We ran GGA-PBEsol on FeIn3 in #136 and found that its volume is 20.3 Å³/atom.
When NaNCO in #160 (at 12 GPa) is calculated with CHGNet 0.3.0 (machine-learned potential), the volume is 11.0 Å³/atom. Measurements on NaNCO (R3m) at ambient pressure find a volume of 13.93 Å³/atom (diffraction).
When LuFeGe2 in #63 is calculated with MACE-MPA-0 (machine-learned potential), the volume is 18.0 Å³/atom.
When SnBiS in #12 (at 1.5 GPa) is calculated with r2SCAN+rVV10, the volume is 28.9 Å³/atom.
We ran HSE06+D3 on ZrPtSSe3 in #8 and found that its volume is 22.8 Å³/atom.
We ran r2SCAN+rVV10 on MoOBr2 in C2/m and found that its volume is 21.4 Å³/atom.
When FeAl5 in P-62m (no spin) is calculated with r²SCAN, the volume is 14.0 Å³/atom.
We ran PET-OMat-S (machine-learned potential) on Zn3Hg5Se4Te4 in Cm and found that its volume is 31.0 Å³/atom.
We ran GGA-PBEsol on BaNiCu2 in #160 (-2% biaxial strain in the (0001) plane) and found that its volume is 19.3 Å³/atom.
We ran HSE on ZrTiPd2Si2 in #160 and found that its volume is 17.5 Å³/atom.
We ran rVV10 on CH4N2Se in #113 (+3% biaxial strain in the (001) plane) and found that its volume is 14.5 Å³/atom.
When CdZn6Se7 in #160 (-0.75% biaxial strain in the (0001) plane) is calculated with GGA-PBEsol, the volume is 22.9 Å³/atom.